First-principles data

We ran HSE06@PBE on monoclinic InAlP₂ in Cm and found that its calculated VBM–CBM gap is 2.28 eV. When In0.5Al0.5P (zincblende random alloy, F-43m) is measured, the smallest direct gap is 2.6 eV (film, low-temperature optical absorption). We ran RPBE on the (100) surface of CSi2 in Imm2 (9.7 Å film) and found that its calculated VBM–CBM gap is 0.51 eV. When trigonal Ru₂PtNi(11-20) surface in P3m1 (thickness t = 8.1 Å) is calculated with PBEsol, the calculated VBM–CBM gap is 0.00 eV. We ran AM05 on AgInTe₂ chalcopyrite(110) surface (thickness t = 9.0 Å) and found that its calculated VBM–CBM gap is 1.12 eV. Experimentally, bulk AgInTe2 (I-42d) has a band gap of 0.95 eV (photoconductivity). When wurtzite AlN(10-10) surface (thickness t = 13.5 Å) is calculated with PW91, the calculated VBM–CBM gap is 2.76 eV. Experiment gives bulk AlN (2H, P63mc) a band gap of 6.2 eV (direct). We ran HSE06@PBE on the (010) surface of InGaAlAs3 in Imm2 (8.3 Å film) and found that its calculated VBM–CBM gap is 1.70 eV. When In2SeS in Pm is calculated with HSE06@PBE, the calculated VBM–CBM gap is 1.30 eV. When Ga-I is calculated with r2SCAN, the calculated VBM–CBM gap is 0.00 eV. In the lab, it shows a band gap of 0 eV (a metal, no gap).